With AFQMC, we obtain for zinc-blende ZnS in F-43m a bulk elastic modulus of 84 GPa. Experiment gives ZnS (F-43m) a bulk modulus of 76.9 GPa (sphalerite).
With PET-MAD-S 1.6 (machine-learned potential), we obtain for Rh2PtCu3 in Amm2, no. 38 (+6.75% shear strain between [100] and [010]) a min. optical phonon freq. at Γ (imag. as negative) of 110.7 1/cm.
Calculations on ordered Sr0.5Ca0.5Bi2O4 in Cm, no. 8 (+1.2% biaxial strain in the (100) plane) with optB88-vdW yield a calculated direct band gap of 2.779 eV.
Calculations on NbWO4 in Cmmm, no. 65 with MS2 (remark: doubtful: it includes the strain energy of another functional's geometry) yield an E_form of -2.2 eV/atom.
With PBEsol, we obtain for AlTaGe in P4/nmm (on the lattice of MgTaGe) a ρλ along the c-axis of 22.17 10⁻¹⁶ Ω m².
With GAM, we obtain for Hg4Zn2S3Se3 in P3m1, no. 156 a mean atomic volume of 28 Å³/atom.
With PBEsol, we obtain for magnesium orthogermanate (Mg2GeO4) in Fd-3m, no. 227 a mean atomic volume of 10 Å³/atom. In experiments on Mg2GeO4 (Fd-3m), the volume is 10.01 Å³/atom (diffraction).
Calculations on BaFe2PAs in I4mm (-1.5% uniaxial strain along [100]) with r2SCAN yield a min. optical phonon freq. at Γ (imag. as negative) of 95.68 1/cm.
Calculations on NbNi in Pmma, no. 51 with PBEsol yield an electronic DOS in a window of about ±0.2 eV centered on the Fermi energy of 1.073 states/eV per atom, a ⟨vF⟩ of 3.096 10⁵ m/s, a polarization-averaged intraband plasma energy of 5.399 eV and a (ρλ)_avg over directions of 7.391 10⁻¹⁶ Ω m².
Calculations on NiSi2 in Fm-3m (+2.25% biaxial strain in the (110) plane) with HISS yield an electronic DOS in a window of about ±0.2 eV centered on the Fermi energy of 0.230 states/eV per atom, a ⟨vF⟩ of 7.636 10⁵ m/s, a strain energy of 10.24 meV atom⁻¹ and a half-trace of the in-plane stress tensor (compression negative) of 6.434 GPa.
With r2SCAN, we obtain for NbAsP in P4/nmm, no. 129 an E_form of -0.6 eV/atom.
With mBEEF, we obtain for pentacopper silicide (Cu5Si) in P-62m, no. 189 an E_form of 0.0 eV/atom.
With WC, we obtain for Hf2Pd2LiAg in Amm2 a mean atomic volume of 17 Å³/atom.
With r²SCAN-L, we obtain for Al3In3P4As2 in P3m1, no. 156 an E_form of -0.5 eV/atom.
With PBEsol, we obtain for ZnSn5 in Cmmm, no. 65 a mean atomic volume of 25 Å³/atom.
Calculations on RbPdO6Br in P312, no. 149 with r²SCAN+D3(BJ)-ATM yield a min. optical phonon freq. at Γ (imag. as negative) of 71.96 1/cm, a mean clamped-ion dielectric constant of 4.451 and a directionally averaged long-wavelength refractive index of 2.110.
With PET-MAD-S 1.6 (machine-learned potential), we obtain for Li3BiSe3S in Cm a shear modulus (VRH average) of 10.94 GPa, a Young's modulus E in the Hill approximation of 28.95 GPa, an isotropic Poisson ratio (VRH) of 0.323, a polycrystalline longitudinal elastic wave velocity vl of 3.181 km/s, a shear sound speed (polycrystalline) of 1.626 km/s and a Debye temperature ΘD from the average sound velocity of 185.4 K.
Calculations on AgCuZnSiSe4 in I-4, no. 82 with SOGGA11 yield a min. optical phonon freq. at Γ (imag. as negative) of -30.06 1/cm.
With DD-r²SCANH, we obtain for NaInS2 in R-3m, no. 166 a calculated band gap of 3.3 eV. Experiment gives NaInS2 (R-3m) a band gap of 2.3 eV.
With HSE06, we obtain for ordered MgS0.2Te0.8 in R3m, no. 160 a calculated direct band gap of 2.725 eV.
With LDA, we obtain for BaPdO3 in P6_3mc, no. 186 a mean atomic volume of 14 Å³/atom.
With B1WC, we obtain for NaTlAg2Te2 in P-3m1 a calculated direct band gap of 1.094 eV.
With EAM (force field), we obtain for Pd3AgCu2 in P-3m1, no. 164 a mean atomic volume of 14 Å³/atom.
Calculations on CdSbSe3 in R-3 with rVV10 yield an elastic constant C44 of 7.14 GPa and an isotropic Poisson ratio (VRH) of 0.316.
Calculations on FrRb3I4 in Cmmm, no. 65 with PET-MAD-S 1.6 (machine-learned potential) yield a bulk elastic modulus of 9 GPa.
Calculations on Mg2NiGa3 in Pmm2, no. 25 with PET-OMat-S (machine-learned potential) yield a bulk elastic modulus of 62 GPa.
Calculations on ordered Ba2Sn0.5Si0.5O4 in Pm, no. 6 with HSE06 yield a calculated band gap of 4.9 eV.
Calculations on Ru2NiGa in P4/mmm, no. 123 with HSE06 yield a mean atomic volume of 13 Å³/atom.
With SevenNet-0+D3(BJ) (machine-learned potential), we obtain for Mg4CdZnO6 in P-3m1, no. 164 an elastic constant C44 of 64.67 GPa, an isotropic Poisson ratio (VRH) of 0.289, a polycrystalline longitudinal elastic wave velocity vl of 7.025 km/s, a shear sound speed (polycrystalline) of 3.825 km/s and a Debye temperature ΘD from the average sound velocity of 588.1 K.
Calculations on Ta2HfC2Si in I4mm, no. 107 with HSE06 yield an electronic DOS in a window of about ±0.2 eV centered on the Fermi energy of 0.224 states/eV per atom, a shear modulus (VRH average) of 119.5 GPa, a Young's modulus E in the Hill approximation of 298.7 GPa, an elastic constant C11 of 418.4 GPa, an elastic constant C12 of 140.9 GPa and an elastic constant C13 of 93.96 GPa.
With HSE06+D3(BJ), we obtain for Al2InGaTe2SeS in Cm an E_form of -0.6 eV/atom.
With PET-OMat-S (machine-learned potential), we obtain for LuCoIrGe2 in I-4m2, no. 119 (-1.5% biaxial strain in the (001) plane) a mean atomic volume of 16 Å³/atom.